First-principles data

[r2SCAN] U₂PS (space group C2/c): largest local moment = 2.27 Bohr magnetons, absolute DOS spin polarization at E_F = 10 %
[r2SCAN] NpCoB4 (space group Cmmm): mean atomic volume = 9.5 A^3/atom
[PBEsol+DMFT at 600 K with a fixed double counting] BaYCo4P4 (space group P4/mmm): magnetic-ion PDOS normalized to the total DOS at the poorer DMFT gap edge (0 when the gap is absent or determined by a wide band) = 0.0 %
[r2SCAN+U] MnTeO₃ (space group Cc): E_f = -1.50 eV per atom
[PBE] NaCr₂O₄ (space group C2/m): mean atomic volume = 11.7 A^3/atom
[r2SCAN+U] La₂CoCrO₆ (space group P2₁/c): theoretical density = 7.02 g/cm3, energy relative to the most stable decomposition products = 0 meV atom⁻¹
[r2SCAN] UGe2 (space group Cmcm), no spin: E_f = -0.11 eV per atom; vs experiment: UGe2 (Cmmm): formation enthalpy = -20.9 kcal/mol (298 K)
[r2SCAN+rVV10] Y₃Bi₅Se₅S₇ (space group Pm): total magnetic moment per atom = 0.00 μB/atom
[r2SCAN] AgUO₂(PO₄) (space group P4/nmm): E_f = -2.42 eV per atom
[r2SCAN+rVV10] La2GeTe (space group R-3m): theoretical density = 6.10 g/cm3, energy relative to the most stable decomposition products = -10 meV atom⁻¹, cohesive energy E_c = 5.25 eV per atom, DOS(E_F) = 0.09 per eV per atom
[r2SCAN+U+rVV10] ZnMnCl4 (space group P2/m): largest local moment = 4.48 Bohr magnetons, magnetization = 0.00 T, energy change from FM to the most stable non-FM ordering = -1 meV per magnetic atom
[PBE] Ni₂MnF₆ (space group P312): total magnetic moment per atom = 0.56 μB/atom
[r2SCAN+rVV10] NaTaN2 (space group R-3m): E_f = -1.16 eV per atom
[HSE06] Be₂Al₂O₅ (space group C2/m): mean atomic volume = 8.3 A^3/atom
[r2SCAN] KCdMn₂O₈ (space group R3̄): total magnetic moment per atom = 0.08 μB/atom
[r2SCAN] Ba₂La₂Cu₂Ti₂O₁₁ (space group P4/mmm): E_f = -2.95 eV per atom
[HSE06] Tl₄InBr₅ (space group R3̄m): calculated E_g^dir = 2.13 eV
[r2SCAN] NaPt₃B (space group P6/mmm): bulk modulus K = 173 GPa
[r2SCAN] RbAg(NO₃)₂ (space group C2): mean atomic volume = 15.7 A^3/atom; vs experiment: RbAg(NO3)2 (P21/c): volume = 14.74 Å³/atom (diffraction)
[r2SCAN] Ni₂ZnB (space group Amm2): modulus of rigidity = 69 GPa, Young's modulus E = 185 GPa
[HSE06+D3] Sr3Fe2O5 (space group Immm): largest local moment = 3.38 Bohr magnetons, magnetization = 0.00 T, energy change from FM to the most stable non-FM ordering = -116 meV per magnetic atom; vs experiment: ordered moment = 2.76 μB (for Fe, at 1.4 K, by neutron diffraction, on a powder)
[PBE] KCuTe (space group P63/mmc): E_f = -0.59 eV per atom
[r2SCAN] CuNi3O4 (space group Pm-3m): E_f = -1.02 eV per atom
[r2SCAN] Na2Cu2TeO6 (space group C2/m): calculated electronic band gap = 1.61 eV